Simulation summary

Formula, Space group, Case, Functional, Remark, Result, measured
TiSe₂, #141, -, GFN1-xTB (tight binding), doubtful: it relaxed to a cell whose proportions differ from the given one's by over 8%, average volume per atom 23 A^3/atom, TiSe2 (P-3m1): volume = 21.80 Å³/atom (diffraction)
dolomite (MgCaC₂O₆), -, at 8 GPa, PBEsol, -, elastic stiffness coefficient c33 141.2 GPa; elastic stiffness coefficient c44 51.32 GPa; VRH Poisson's ratio 0.328; longitudinal wave velocity of the polycrystalline aggregate 8.072 km s⁻¹; transverse elastic wave velocity in the polycrystal 4.083 km s⁻¹; Debye temperature ΘD from the average sound velocity 635.4 K, "MgCaC2O6 (R-3) at ambient pressure: Debye temperature = 602.5 K (single crystal, 298 K, from elastic constants, Hill average from single-crystal elastic constants, ultrasonic pulse); MgCaC2O6 (dolomite, R-3) at ambient pressure: C33 = 113 GPa (298 K), C44 = 39.8 GPa (298 K), longitudinal speed of sound = 7500 m/s (average velocity for the mineral), transverse speed of sound = 4.16 km/s; MgCaC2O6 (R-3) at ambient pressure: Poisson's ratio = 0.293 (295 K, Voigt-Reuss-Hill average of measured elastic constants)"
Zr₂TiN₃, #139, -, PBEsol, -, elastic stiffness coefficient c33 549.5 GPa; elastic stiffness coefficient c44 130.3 GPa; VRH Poisson's ratio 0.243; longitudinal wave velocity of the polycrystalline aggregate 8.478 km s⁻¹; transverse elastic wave velocity in the polycrystal 4.939 km s⁻¹; Debye temperature ΘD from the average sound velocity 731.1 K, -
Cu₃Pt, #47, -, PBEsol, -, average DOS within approximately ±0.2 eV of the Fermi level 0.358 states/eV per atom; mean Fermi speed 6.651 10⁵ m/s; orientationally averaged unscreened plasma frequency 6.347 eV; ⟨ρλ⟩ (orientational average) 9.435 10⁻¹⁶ Ω m², -
ScInGaN3, P3m1, -, PBE, -, hole eff. mass (directional harmonic avg.) 0.670 m0, -
L12 Cu₃Au, -, -, LDA, -, average DOS within approximately ±0.4 eV of the Fermi level 0.257 states/eV per atom, -
ZnO, #36, -, PET-OMAD-S (machine-learned potential), -, bulk modulus B 143 GPa, "ZnO (wurtzite, P63mc): bulk modulus = 142.4 GPa"
ScN, #225, keeping the TiN lattice, PBE, -, average DOS within approximately ±0.2 eV of the Fermi level 0.040 states/eV per atom, -
InB3N4, P-43m, -0.75% biaxial strain in the (001) plane, r2SCAN, -, electron effective mass m* 0.84 m0, -
Y₂C, #166, uniaxial strain ε = -3% along [0001], r2SCAN, -, lowest zone-centre optic mode frequency (negative when imaginary) 130.6 cm-1, -
TiS, #187, -, r2SCAN+rVV10, -, mean Fermi speed 2.534 10⁵ m/s, -
AlB2-type HfB₂, #191, -, r2SCAN, doubtful, "bare c-axis plasma frequency ωp,c 4.723 eV", -
rock-salt NbC, -, at 10 GPa, r2SCAN, -, average volume per atom 11 A^3/atom, NbC (Fm-3m) at ambient pressure: volume = 11.16 Å³/atom (diffraction)
fluorite-type CoSi₂, -, uniaxial strain ε = -3% along [001], optB88-vdW, -, average DOS within approximately ±0.2 eV of the Fermi level 0.353 states/eV per atom; mean Fermi speed 7.226 10⁵ m/s; energy relative to the unstrained structure 4.634 meV per atom; σ_uniaxial (tensile > 0) -3.890 GPa, -
cadmoindite (In₂CdS₄), -, -, PBE, -, electron effective mass m* 0.11 m0, "electron mass = 0.19 m_e (single crystal, density-of-states mass from Seebeck and Hall measurements)"
zinc-blende GaP, F-43m, +1.2% biaxial strain in the (001) plane, GFN1-xTB (tight binding), -, average volume per atom 23 A^3/atom, unstrained GaP (F-43m): volume = 20.24 Å³/atom (diffraction)